With r2SCAN+rVV10, we obtain for La2Mg2Te5 (space group Pmc21, #26) a cell volume per atom of 33.8 A^3/atom. With r²SCAN, we obtain for Ta3C2 (space group R-3m, #166) a crystal density of 14.81 g/cm³, a cohesive energy (E_coh) of 8.53 eV/atom and a N(E_F) of 0.245 per eV per atom. When MgTe (F-43m) is measured, the band gap is 3.6 eV. When MgTe (phase not stated) is measured, the band gap is 3.5 eV (approximate value). Calculations on B8 magnesium telluride with HSE yield a calculated min. direct gap of 2.82 eV and a calculated E_g^SOC of 1.25 eV. Calculations on MgAl2Se4 (space group P-42m, #111) with r2SCAN+rVV10 yield a G-modulus of 22 GPa and an elastic modulus of 57 GPa. Calculations on the (101) surface of BeInAl2SiN5 (space group P1) with r²SCAN (remark: may be polar) yield a γ_surf of 2.01 J/m2. With r²SCAN, we obtain for Ba3ScInN4 (space group Pmm2, #25) a largest atomic magnetic moment of 0.30 μ_B, a magnetization of 0.01 T and an absolute DOS spin polarization at E_F of 28 %. With r²SCAN, we obtain for Sn2C (space group Cmcm, #63) a magnetic moment of 0.00 Bohr magnetons per atom. With r2SCAN+U, we obtain for KY2NiO4 (space group C2/m, #12) a cell volume per atom of 15.7 A^3/atom. Calculations on AuSb4P5 (space group P-1, #2) with r2SCAN+rVV10 yield a crystal density of 5.80 g/cm³, an energy above the lowest-energy combination of other phases of 72 meV per atom, a cohesive energy (E_coh) of 3.24 eV/atom and a N(E_F) of 0.14 per eV per atom. With r²SCAN, we obtain for CoNi4Pt (space group Cmmm, #65) a G-modulus of 102 GPa and an elastic modulus of 266 GPa. Calculations on ZnZrO3 (zinc zirconate) (space group C2/m, #12) with r²SCAN yield a calculated energy band gap of 4.23 eV. Calculations on BiTe3 (space group R-3m, #166) with r2SCAN+rVV10 yield a cell volume per atom of 34.4 A^3/atom. With r2SCAN+DMFT at 600 K with a fixed double counting, we obtain for 1T-vanadium diselenide (space group P-3m1, #164) (double counting: fixed, bands: r2scan, kelvin: 600) a DMFT magnetic-ion character of the band-edge states (lesser of the two edge values, 0 if there is no gap or a broad band defines it) of 0.00 %. Calculations on Bi2NiSiS6 (space group Pnma, #62) with r2SCAN+rVV10 yield a cell volume per atom of 24.2 A^3/atom. With r²SCAN, we obtain for Sc2InN3 (space group P-3m1, #164) (non-spin-polarized) a crystal density of 5.79 g/cm³ and a cohesive energy (E_coh) of 5.54 eV/atom. Calculations on NbSi (space group Cmcm, #63) (non-spin-polarized) with r²SCAN yield an E_form of -0.61 eV/atom.